Simulation summary

CsCl-type CsBr, -2.4% biaxial strain in the (110) plane by GW (G0W0@PBE) => calculated energy band gap 6.95 eV; vs measured: unstrained CsBr (Pm-3m): band gap = 7.3 eV
ordered In0.8Al0.2P (R3m) by r²SCAN+D3(BJ) (remark: doubtful: it includes the strain energy of another functional's geometry) => ΔE_f -0.41 eV per atom
CsSrCl3 (Cmcm), +1.5% biaxial strain in the (100) plane by DFT-PBEsol => lattice parameter a 4.262 Å, unit-cell edge length b 14.47 Å, lattice parameter c 10.94 Å, mass per unit volume 3.218 g/cm3, average nearest-neighbour interatomic distance 2.988 Å, smallest first-neighbour distance of chlorine 2.867 Å
rutile-type CoF2, +2.25% shear strain between [100] and [001] by MACE-MPA-0 (machine-learned potential) => E(ε) − E(0) 0.540 meV per atom, τ_shear 0.616 GPa
CuPt-ordered GaAlAs2 (R3m), -1% biaxial strain in the (0001) plane by DFT-PBE => cell volume per atom 23.3 Å3/atom
MgO (P4_2/mnm), -2% uniaxial strain along [001] by DFT-PBEsol => calculated E_g^dir 3.436 eV; vs measured: unstrained MgO (magnesia, Fm-3m): band gap = 7.8 eV
NaBiO2 (C2/c) by DFT-PBE => average electron effective mass 0.43 m_0
Ti3GeO8 (Cmmm), -1.2% biaxial strain in the (010) plane by DFT-PBE => lattice parameter a 6.430 Å, unit-cell edge length b 6.546 Å, lattice parameter c 5.845 Å, mass per unit volume 4.647 g/cm3, average nearest-neighbour interatomic distance 1.924 Å, smallest first-neighbour distance of germanium 1.910 Å
CdZn3S2Se2 (R3m), +2.4% biaxial strain in the (11-20) plane, other dimensions held by DFT-r2SCAN => total (electronic + ionic) dielectric constant 10.1
InGaAlN3 (Cm), +3% uniaxial strain along [100] by DFT-PBE => cell volume per atom 12.9 Å3/atom
SnGeCO (P3m1) by DFT-PBEsol => cell volume per atom 15.2 Å3/atom
FeCo2Pt (P2/m) by EAM (force field) => cell volume per atom 11.9 Å3/atom
Fe4Co3Ni (Cmmm) by WC => net magnetization 2.12 μ_B/atom
YScAl2O6 (Imm2) by DFT-PBEsol => lowest zone-center optical phonon frequency (negative if imaginary) -79.08 cm⁻¹, orientationally averaged electronic relative permittivity ε_r,∞ 4.393, directionally averaged long-wavelength refractive index 2.096
PtSTe (Cm), Pm order with 50% unlike pairs by WC => DOS within ~0.4 eV of E_F 0.273 states/eV per atom
GeO2 (C222_1) by DFT-PBEsol => cell volume per atom 16.3 Å3/atom; vs measured: GeO2 (P42/mnm): volume = 9.20 Å³/atom (diffraction)
RuNiSi4 (R-3m), at 12 GPa by DFT-PBEsol => volume change -6.082 %
MgTa2O6 (P42/mnm), at 16 GPa by WC => calculated E_g^dir 3.175 eV; vs measured: MgTa2O6 (P42/mnm): optical gap = 4.28 eV (at an unstated temperature, from the absorption edge in transmission, on a single crystal)
SnSi2Ge3 (I-4m2) by GFN1-xTB (tight binding) => isotropic shear modulus μ (Hill approximation) 31.52 GPa, Young's modulus E in the Hill approximation 82.67 GPa, elastic modulus C11 123.0 GPa, elastic modulus C12 40.36 GPa, elastic modulus C13 57.66 GPa, elastic modulus C33 101.0 GPa
ordered Sc0.5In0.5N (C2/m), +1.6% biaxial strain in the (001) plane by PET-OMAD-S (machine-learned potential) => E(ε) − E(0) 7.049 meV per atom, average in-plane stress (σ_xx + σ_yy)/2 (tensile > 0) 5.842 GPa
HgZn3S3Te (Cm), +0.75% uniaxial strain along [001] by HSE06+D3(BJ)-ATM (remark: doubtful: it includes the strain energy of another functional's geometry) => E(ε) − E(0) 0.606 meV per atom
In4SbBi3 (I4mm) by DFT-PBE => mass per unit volume 8.086 g/cm3, average nearest-neighbour interatomic distance 3.105 Å
GeSc2SeTe3 (Imm2), at 3 GPa by DFT (LDA) (remark: doubtful: the gap is so narrow that the bands may be crossed or inverted) => calculated energy band gap 0.11 eV
Y2AlInN4 (I-4m2) by AM05 => average electron effective mass 0.40 m_0
CuZn3O4 (P3m1) by DFT-PBE => net magnetization 0.00 μ_B/atom
HfSn3O8 (P2/m), +1.2% biaxial strain in the (001) plane by DFT-PBEsol => maximum first-shell bond length around hafnium 2.081 Å, perpendicular strain ε_⊥ along the (001) normal -1.552 %
Ge3N4 (I-43d) by PET-MAD-S 1.6 (machine-learned potential) => isotropic shear modulus μ (Hill approximation) 110.3 GPa, Young's modulus E in the Hill approximation 280.6 GPa, elastic modulus C11 288.4 GPa, elastic modulus C12 164.2 GPa, elastic modulus C44 161.9 GPa, ν_H 0.273; vs measured: Ge3N4 (γ, spinel, Fd-3m): shear modulus = 141 GPa (nanoindentation)
CdHgSnS4 (I-4) by PET-OMat-S (machine-learned potential) => B_0 27 GPa
RhIrO4 (Cmmm) by DFT-PBE => maximum first-shell bond length around iridium 1.999 Å
FePtPdNi (Pmmm), -2.4% biaxial strain in the (001) plane by EAM (force field) => E(ε) − E(0) 8.816 meV per atom, average in-plane stress (σ_xx + σ_yy)/2 (tensile > 0) -4.800 GPa
WSeTe, two-dimensional structure by DFT-HSE06 => calculated E_g^dir 1.989 eV
ZrSnN2Cl2, two-dimensional structure, -1% biaxial strain in its plane by CHGNet 0.3.0 (machine-learned potential) => E(ε) − E(0) 1.741 meV per atom, mean in-plane 2D stress (positive = tensile) -1.482 N/m